{"formula": "AlIn", "sg": "P4/mmm", "xc": "PBE", "crystallographic density D_x [g/cm³]": 5.292, "mean nearest-neighbour (NN) spacing [angstrom]": 3.116, "In–neighbour distance averaged over the 12 closest atoms [angstrom]": 3.162, "Al–neighbour distance averaged over the 12 closest atoms [angstrom]": 3.162}
{"formula": "GeO15Sn2W3", "sg": "Cm", "xc": "PBEsol", "crystallographic density D_x [g/cm³]": 7.187, "mean nearest-neighbour (NN) spacing [angstrom]": 1.903, "lattice parameter along the a axis [angstrom]": 12.43, "b [angstrom]": 7.086, "c-axis length [angstrom]": 6.984, "conventional unit-cell parameter β [degrees]": 124.1}
{"formula": "Cd3Mg3S4Se2", "sg": "P3m1", "xc": "PBE", "crystallographic density D_x [g/cm³]": 3.734, "mean nearest-neighbour (NN) spacing [angstrom]": 2.531, "lattice parameter along the a axis [angstrom]": 4.191, "c-axis length [angstrom]": 20.36, "Mg–neighbour distance averaged over the 4 closest atoms [angstrom]": 2.544}
{"formula": "BaO6SrTiZr", "sg": "Pm", "xc": "PBE", "crystallographic density D_x [g/cm³]": 5.568, "lattice parameter along the a axis [angstrom]": 5.778, "b [angstrom]": 4.106, "c-axis length [angstrom]": 5.782, "conventional unit-cell parameter β [degrees]": 90.23, "Ti–neighbour distance averaged over the 5 closest atoms [angstrom]": 1.999}
{"formula": "FeW", "sg": "Pm-3m", "xc": "PBEsol", "crystallographic density D_x [g/cm³]": 15.09, "mean nearest-neighbour (NN) spacing [angstrom]": 2.578, "W–neighbour distance averaged over the 8 closest atoms [angstrom]": 2.578, "Fe–neighbour distance averaged over the 8 closest atoms [angstrom]": 2.578}
{"formula": "In3Ga3B2N8", "sg": "Cm", "xc": "PBE", "crystallographic density D_x [g/cm³]": 5.873, "mean nearest-neighbour (NN) spacing [angstrom]": 1.816, "lattice parameter along the a axis [angstrom]": 21.48, "b [angstrom]": 3.008, "c-axis length [angstrom]": 6.106, "conventional unit-cell parameter β [degrees]": 99.73}
{"formula": "Co4Fe6NiPt", "sg": "C2/m", "xc": "PBE", "crystallographic density D_x [g/cm³]": 9.451, "mean nearest-neighbour (NN) spacing [angstrom]": 2.467, "lattice parameter along the a axis [angstrom]": 7.978, "b [angstrom]": 6.124, "c-axis length [angstrom]": 6.258, "conventional unit-cell parameter β [degrees]": 108.6}
{"formula": "HfZrSn2Se8", "sg": "C2/m", "xc": "PBE", "crystallographic density D_x [g/cm³]": 5.710, "mean nearest-neighbour (NN) spacing [angstrom]": 2.710, "lattice parameter along the a axis [angstrom]": 13.48, "b [angstrom]": 7.809, "c-axis length [angstrom]": 7.585, "conventional unit-cell parameter β [degrees]": 123.9}
{"formula": "GaInO3", "sg": "R3c", "xc": "PBEsol", "crystallographic density D_x [g/cm³]": 6.997, "mean nearest-neighbour (NN) spacing [angstrom]": 1.978, "lattice parameter along the a axis [angstrom]": 5.264, "c-axis length [angstrom]": 13.80, "In–neighbour distance averaged over the 6 closest atoms [angstrom]": 2.184, "Ga–neighbour distance averaged over the 6 closest atoms [angstrom]": 2.023}
{"formula": "Au2Ca3Sr3Zn2", "sg": "Amm2", "xc": "PBEsol", "crystallographic density D_x [g/cm³]": 5.101, "mean nearest-neighbour (NN) spacing [angstrom]": 3.084, "lattice parameter along the a axis [angstrom]": 4.376, "b [angstrom]": 11.71, "c-axis length [angstrom]": 11.54, "Zn–neighbour distance averaged over the 9 closest atoms [angstrom]": 3.248}
{"formula": "In3O6Sc", "sg": "R3", "xc": "PBEsol", "crystallographic density D_x [g/cm³]": 6.449, "mean nearest-neighbour (NN) spacing [angstrom]": 2.104, "lattice parameter along the a axis [angstrom]": 5.464, "c-axis length [angstrom]": 14.50, "In–neighbour distance averaged over the 6 closest atoms [angstrom]": 2.197}
{"formula": "HfZrO4", "sg": "I41/a", "xc": "PBE", "crystallographic density D_x [g/cm³]": 8.111, "lattice parameter along the a axis [angstrom]": 5.100, "c-axis length [angstrom]": 10.51, "Zr–neighbour distance averaged over the 4 closest atoms [angstrom]": 2.082}
{"formula": "O5SnW", "sg": "Pmc21", "xc": "r2SCAN", "remark": "doubtful", "crystallographic density D_x [g/cm³]": 6.891, "mean nearest-neighbour (NN) spacing [angstrom]": 1.909, "Sn–neighbour distance averaged over the 4 closest atoms [angstrom]": 2.022}
{"formula": "Hf3SnGe2Si2O16", "sg": "P1", "xc": "PBEsol", "crystallographic density D_x [g/cm³]": 3.526, "mean nearest-neighbour (NN) spacing [angstrom]": 1.725, "lattice parameter along the a axis [angstrom]": 8.088, "b [angstrom]": 8.093, "c-axis length [angstrom]": 9.815, "Sn–neighbour distance averaged over the 4 closest atoms [angstrom]": 1.937}
{"formula": "GaInSe2", "sg": "P2/m", "xc": "PBE", "crystallographic density D_x [g/cm³]": 5.931, "mean nearest-neighbour (NN) spacing [angstrom]": 2.850, "lattice parameter along the a axis [angstrom]": 7.033, "b [angstrom]": 4.077, "c-axis length [angstrom]": 10.03, "conventional unit-cell parameter β [degrees]": 90.12}
{"formula": "chalcopyrite CuGaS2", "sg": "I-42d", "expt.": "density 4.35 g/cm³ (chalcopyrite), a = 5.347, c = 10.474 Å (diffraction)", "xc": "PBEsol", "crystallographic density D_x [g/cm³]": 4.481, "mean nearest-neighbour (NN) spacing [angstrom]": 2.276, "lattice parameter along the a axis [angstrom]": 5.283, "c-axis length [angstrom]": 10.48, "Ga–neighbour distance averaged over the 4 closest atoms [angstrom]": 2.293}
{"formula": "Nb4P4SeS3", "sg": "C2", "xc": "PBEsol", "crystallographic density D_x [g/cm³]": 5.757, "mean nearest-neighbour (NN) spacing [angstrom]": 2.461, "lattice parameter along the a axis [angstrom]": 5.828, "b [angstrom]": 12.00, "c-axis length [angstrom]": 5.825, "conventional unit-cell parameter β [degrees]": 108.3}
{"formula": "Ge4LiN6Na", "sg": "Cm", "xc": "PBEsol", "crystallographic density D_x [g/cm³]": 4.780, "mean nearest-neighbour (NN) spacing [angstrom]": 1.884, "Li–neighbour distance averaged over the 4 closest atoms [angstrom]": 2.171, "Na–neighbour distance averaged over the 4 closest atoms [angstrom]": 2.365}
{"formula": "Ge5Si3", "sg": "Cm", "xc": "r2SCAN", "crystallographic density D_x [g/cm³]": 4.118, "mean nearest-neighbour (NN) spacing [angstrom]": 2.387, "lattice parameter along the a axis [angstrom]": 14.20, "b [angstrom]": 3.945, "c-axis length [angstrom]": 6.484, "conventional unit-cell parameter β [degrees]": 96.60}
{"formula": "BiCl6Y", "sg": "P4/mmm", "xc": "r2SCAN", "crystallographic density D_x [g/cm³]": 2.796, "mean nearest-neighbour (NN) spacing [angstrom]": 2.643, "Bi–neighbour distance averaged over the 6 closest atoms [angstrom]": 2.691, "Y–neighbour distance averaged over the 6 closest atoms [angstrom]": 2.641}
{"formula": "hafnium silicate (HfSiO4)", "sg": "I-4m2", "expt.": "HfSiO4 (tetragonal, I41/amd): density 7 g/cm³ (298 K)", "xc": "PBE", "crystallographic density D_x [g/cm³]": 6.509, "mean nearest-neighbour (NN) spacing [angstrom]": 1.843, "Si–neighbour distance averaged over the 6 closest atoms [angstrom]": 1.849}
{"formula": "bcc gold", "expt.": "Au (ccp, Fm-3m): density 19.32 g/cm³ (293 K)", "xc": "PBEsol", "remark": "doubtful", "crystallographic density D_x [g/cm³]": 18.84}
{"formula": "Ge3N8Si2Sn", "sg": "Pm", "xc": "PBEsol", "crystallographic density D_x [g/cm³]": 4.876, "mean nearest-neighbour (NN) spacing [angstrom]": 1.802, "lattice parameter along the a axis [angstrom]": 7.944, "b [angstrom]": 3.076, "c-axis length [angstrom]": 8.066, "conventional unit-cell parameter β [degrees]": 119.3}
{"formula": "WS2O", "sg": "P4/mmm", "xc": "r2SCAN", "crystallographic density D_x [g/cm³]": 5.267, "mean nearest-neighbour (NN) spacing [angstrom]": 2.118, "O–neighbour distance averaged over the 2 closest atoms [angstrom]": 1.892, "S–neighbour distance averaged over the 2 closest atoms [angstrom]": 2.345}
{"formula": "K4Se3S3", "sg": "P1", "xc": "PBEsol", "crystallographic density D_x [g/cm³]": 2.887, "mean nearest-neighbour (NN) spacing [angstrom]": 2.586, "lattice parameter along the a axis [angstrom]": 6.375, "b [angstrom]": 6.382, "c-axis length [angstrom]": 7.354, "average nearest-neighbor distance for sulfur atoms [angstrom]": 2.149}
{"formula": "GaN4ScY2", "sg": "C2/m", "xc": "PBEsol", "crystallographic density D_x [g/cm³]": 5.777, "mean nearest-neighbour (NN) spacing [angstrom]": 2.221, "lattice parameter along the a axis [angstrom]": 21.68, "b [angstrom]": 3.257, "c-axis length [angstrom]": 5.729, "conventional unit-cell parameter β [degrees]": 97.74}
{"formula": "Au2In4Ag3Sn", "sg": "Amm2", "xc": "PBEsol", "crystallographic density D_x [g/cm³]": 10.51, "mean nearest-neighbour (NN) spacing [angstrom]": 2.937, "lattice parameter along the a axis [angstrom]": 4.428, "b [angstrom]": 4.436, "c-axis length [angstrom]": 20.85, "Sn–neighbour distance averaged over the 12 closest atoms [angstrom]": 2.993}
{"formula": "C6Ge2Pb3Si", "sg": "P31m", "xc": "PBE", "crystallographic density D_x [g/cm³]": 7.971, "mean nearest-neighbour (NN) spacing [angstrom]": 2.017, "lattice parameter along the a axis [angstrom]": 6.011, "c-axis length [angstrom]": 5.773, "Si–neighbour distance averaged over the 4 closest atoms [angstrom]": 1.966, "Ge–neighbour distance averaged over the 4 closest atoms [angstrom]": 2.092}
{"formula": "Tl4In4ICl3Br4", "sg": "I4mm", "xc": "PBE", "crystallographic density D_x [g/cm³]": 5.724, "mean nearest-neighbour (NN) spacing [angstrom]": 3.275, "lattice parameter along the a axis [angstrom]": 8.044, "c-axis length [angstrom]": 16.41, "Cl–neighbour distance averaged over the 14 closest atoms [angstrom]": 3.735, "I–neighbour distance averaged over the 14 closest atoms [angstrom]": 3.772}
{"formula": "InNa4O6V", "sg": "Cm", "xc": "PBEsol", "crystallographic density D_x [g/cm³]": 3.292, "mean nearest-neighbour (NN) spacing [angstrom]": 1.980, "lattice parameter along the a axis [angstrom]": 6.406, "b [angstrom]": 11.42, "c-axis length [angstrom]": 4.879, "conventional unit-cell parameter β [degrees]": 90.14}
{"formula": "Au3Cu2BiIn2Sn", "sg": "P3m1", "xc": "PBE", "crystallographic density D_x [g/cm³]": 10.24, "mean nearest-neighbour (NN) spacing [angstrom]": 2.754, "lattice parameter along the a axis [angstrom]": 4.602, "c-axis length [angstrom]": 11.27, "Bi–neighbour distance averaged over the 10 closest atoms [angstrom]": 3.104, "Cu–neighbour distance averaged over the 10 closest atoms [angstrom]": 3.044}
{"formula": "Ag2CS3", "sg": "Cmc21", "xc": "PBE", "crystallographic density D_x [g/cm³]": 4.389, "mean nearest-neighbour (NN) spacing [angstrom]": 1.985, "lattice parameter along the a axis [angstrom]": 10.91, "b [angstrom]": 5.857, "c-axis length [angstrom]": 7.674, "C–neighbour distance averaged over the 4 closest atoms [angstrom]": 2.122}